{"formula": "Ga3AlP4", "sg": "R3m", "case": "-1.2% biaxial strain in the (0001) plane", "xc": "SevenNet-0 (machine-learned potential)", "volume [Å³ per atom]": 20.6}
{"formula": "K2PtH6", "sg": "Fm-3m", "case": "+1.2% biaxial strain in the (110) plane", "xc": "PET-OMat-S (machine-learned potential)", "volume [Å³ per atom]": 15.6}
{"formula": "TiSiO4", "sg": "F-43m", "xc": "CHGNet 0.3.0 (machine-learned potential)", "volume [Å³ per atom]": 20.9}
{"formula": "ZrTiS4", "sg": "P-4m2", "xc": "RPBE", "volume [Å³ per atom]": 20.2}
{"formula": "TiMo7", "sg": "C2/m", "case": "-2% uniaxial strain along [001]", "xc": "EAM (force field)", "volume [Å³ per atom]": 15.7}
{"formula": "B1 BeTe", "xc": "PET-OMAD-S (machine-learned potential)", "volume [Å³ per atom]": 18.6}
{"formula": "Hf5TiC2N4", "sg": "P-3m1", "xc": "PBE", "volume [Å³ per atom]": 11.8}
{"formula": "GeSi2O6", "sg": "C2", "case": "-1.5% uniaxial strain along [001]", "xc": "PBE", "volume [Å³ per atom]": 13.5}
{"formula": "HgBr", "sg": "I4/mmm", "case": "-0.8% uniaxial strain along [100]", "xc": "rev-vdW-DF2", "volume [Å³ per atom]": 30.6, "experiment": "unstrained HgBr (I4/mmm): volume 30.00 Å³/atom (diffraction)"}
{"formula": "CuInW2O8", "sg": "C2/c", "case": "+1.2% biaxial strain in the (100) plane", "xc": "PET-OMAD-S (machine-learned potential)", "volume [Å³ per atom]": 11.7, "experiment": "unstrained CuInW2O8 (C2/c): volume 11.68 Å³/atom (diffraction)"}
{"formula": "CrFePtNi", "sg": "Pmm2", "case": "+0.75% biaxial strain in the (100) plane", "xc": "MACE-MPA-0 (machine-learned potential)", "volume [Å³ per atom]": 13.0}
{"formula": "Ti4Nb2C3N3", "sg": "Pm", "case": "+1.6% biaxial strain in the (001) plane", "xc": "r2SCAN", "volume [Å³ per atom]": 10.5}
{"formula": "Cs2MnS2", "sg": "Ibam", "case": "+2% uniaxial strain along [001]", "xc": "PET-OMat-S+D3(BJ) (machine-learned potential)", "volume [Å³ per atom]": 32.7, "experiment": "unstrained Cs2MnS2 (Ibam): volume 33.54 Å³/atom (diffraction)"}
{"formula": "In2SeS", "sg": "Pm", "case": "Pm order with 61% unlike pairs", "xc": "PET-MAD-S 1.6+D3(BJ) (machine-learned potential)", "volume [Å³ per atom]": 27.8}
{"formula": "InNbC2", "sg": "P63mc", "xc": "PET-MAD-S 1.6+D3(BJ) (machine-learned potential)", "volume [Å³ per atom]": 15.2}
{"formula": "Al6P2AsSb3", "sg": "Pmm2", "xc": "PET-OMAD-S (machine-learned potential)", "volume [Å³ per atom]": 24.9}